Calculated properties

monoclinic MgZnCl4 (C2/m, No. 12)
functional: WC
computed smallest valence-to-conduction band gap at the same k-point: 4.410 eV

orthorhombic SnSSe (Imma, No. 74), (1 1 0) surface, 5.3 Å thick
functional: LAK
electron affinity (EA): 4.51 eV

rhombohedral TlGaSeTe (R3m, No. 160), two-dimensional crystal, 1L nanosheet
functional: HSEsol
computed smallest valence-to-conduction band gap at the same k-point: 1.946 eV

W3Ge2Si4 (C2/m), (001) surface, 13.5 Å film
functional: DFT (PBE)
density of states within about 0.2 eV of the Fermi energy: 0.457 states/eV per atom

B1 VC, Nb_{V}, substitution level 1/16
functional: r2SCAN meta-GGA
length of lattice vector a: 4.174 Å
avg. dopant–NN distance (6 neighbors): 2.141 Å
relative change in volume per atom: 1.892 %

rhombohedral GeSb2Se4 (R-3m, No. 166), Ge_{Se}^{0} (next to 3 Ge and 3 Se), 28-atom cell, chemical potentials of the pure elements
functional: DFT-LDA
remark: doubtful
E_f: 0.30 eV

InAlN2 (I-42d), neutral Al-on-In antisite, 32-atom cell, from the pure elements
functional: DFT (PBE)
E_f: -2.44 eV

tetragonal SnGeO4 (P-421m, No. 113), (0 0 1) surface, 12.2 Å thick
functional: r2SCAN meta-GGA
remark: doubtful: it includes the strain energy of another functional's geometry
surface energy γ: 2.60 J/m^2

orthorhombic Ti4Si3Ge (Fmmm, No. 69)
functional: DFT (PBE)
density of states within about 0.4 eV of the Fermi energy: 0.635 states/eV per atom

rhombohedral TlIn (R-3m, No. 166), (11-20) surface, 10.4 Å thick
functional: revPBE
electron work function: 3.17 eV

monoclinic RbLi2CaSe4 (Cm, No. 8), V_{Rb}^{0}, supercell of 32 atoms
functional: DFT-LDA
average displacement of first-nearest-neighbor atoms away from the defect site: -0.003 Å
maximum host-atom displacement Δr_max: 0.042 Å

monoclinic NbWS2Se2 (Pm, No. 6)
functional: DFT-LDA
remark: doubtful: it includes the strain energy of another functional's geometry
ΔHf: -0.91 eV/atom

zinc-blende AlSb, (1 1 0) surface, 6.6 Å thick
functional: DFT (PBEsol)
electron affinity (EA): 4.89 eV
experiment: electron affinity 3.6 eV ((110) face, photoelectric threshold minus the band gap)

tetragonal Fe2CoNi (P4/mmm, No. 123), (1 1 0) surface, 8.1 Å thick
functional: DFT (PBEsol)
remark: doubtful: the cells may differ in a second way, such as a distortion that only some of them made, so their differences needn't come from the stated change
density of states within about 0.2 eV of the Fermi energy: 0.784 states/eV per atom
spin polarization around the Fermi energy: -61.90 %

trigonal In3Ga3PAs5 (P3m1, No. 156), V_{In}^{0} (site 3 of 3), supercell of 36 atoms
functional: DFT (PBE)
computed gap between the highest occupied and lowest unoccupied levels: 0.000 eV

face-centered cubic Cu, (0 0 1) surface, 10.9 Å thick
functional: DFT (PBE)
electron work function: 4.46 eV
experiment: work function 4.6 eV (single crystal, (001) face)

rhombohedral Al2O3 (R-3, No. 148), Ge_{Al} (site 1 of 3), 25% Ge doping
functional: PBE+D3
remark: doubtful: the moment doesn't fit the electron count, so bands are partly filled on this k-mesh
computed largest energy gap near the Fermi level: 2.542 eV
computed gap between the highest occupied and lowest unoccupied levels: 0.000 eV
experiment: undoped Al2O3 (α, R-3c): band gap 8.7 eV (single crystal)

AlBN2 (Pmc21), (010) surface, 5.0 Å film
functional: DFT (PBE)
electron affinity (EA): 4.02 eV

tetragonal CoPtNi (P4/nmm, No. 129), (1 0 0) surface, 5.3 Å thick
functional: DFT (PBEsol)
surface energy γ: 2.12 J/m^2

orthorhombic TiSnSe4 (Pmn21, No. 31), two-dimensional crystal, 2 layers thick
functional: rev-vdW-DF2
density of states within about 0.2 eV of the Fermi energy: 0.257 states/eV per atom

Hf4S4TeSe3, two-dimensional crystal
functional: r2SCAN meta-GGA
remark: doubtful
ionization energy: 5.54 eV

triclinic Ge6S2SeTe3 (P1, No. 1), P_{S} (site 1 of 2), substitution level 1/4
functional: DFT (PBEsol)
computed largest energy gap near the Fermi level: 0.302 eV
computed gap between the highest occupied and lowest unoccupied levels: 0.000 eV

orthorhombic NaO4Cl (Cmcm, No. 63), (0 0 1) surface, 14.2 Å thick
functional: DFT (PBEsol)
electron affinity (EA): 2.13 eV

rhombohedral CdZnGe2O6 (R3, No. 146)
functional: DFT (PBEsol)
length of lattice vector a: 5.071 Å
c-axis lattice parameter: 14.38 Å
calculated density: 6.517 g/cc
⟨dNN⟩: 1.931 Å
mean Ge–neighbor distance (6 nearest neighbors): 1.918 Å

trigonal Mg3P2 (P-3m1, No. 164)
functional: DFT (PBEsol)
mean atomic volume: 19.2 A^3/atom
experiment: Mg3P2 (Pn-3m): volume 20.75 Å³/atom (diffraction)

trigonal SiGe (P3m1, No. 156), P_{Si}, substitution level 1/18
functional: PET-OMat-S (machine-learned potential)
substitution energy: 0.10 eV

B27 TiSi
functional: RPBE
density of states within about 0.2 eV of the Fermi energy: 0.295 states/eV per atom

SiC, two-dimensional crystal
functional: DFT-LDA
computed electronic band gap: 2.54 eV

trigonal ZrTa2C3 (P-3m1, No. 164), (10-10) surface, 11.1 Å thick
functional: WC
density of states within about 0.2 eV of the Fermi energy: 0.280 states/eV per atom

Fe2AlB2 (Cmmm), N substituting for B, 25% N
functional: AM05
density of states within about 0.4 eV of the Fermi energy: 0.637 states/eV per atom
spin polarization around the Fermi energy: -10.76 %
total magnetic moment per cell: 2.762 μ_B
maximum spin magnetic moment on a single atom: 0.970 μ_B

monoclinic Al3GaP4 (Cm, No. 8), (0 1 0) surface, 3.9 Å thick
functional: PBE+D3(BJ)
electron affinity (EA): 3.62 eV

trigonal Y3Si2I (P-3m1, No. 164)
functional: PET-OMat-S (machine-learned potential)
lowest Γ-point phonon frequency excluding acoustic modes (imaginary reported as negative): 55.68 cm-1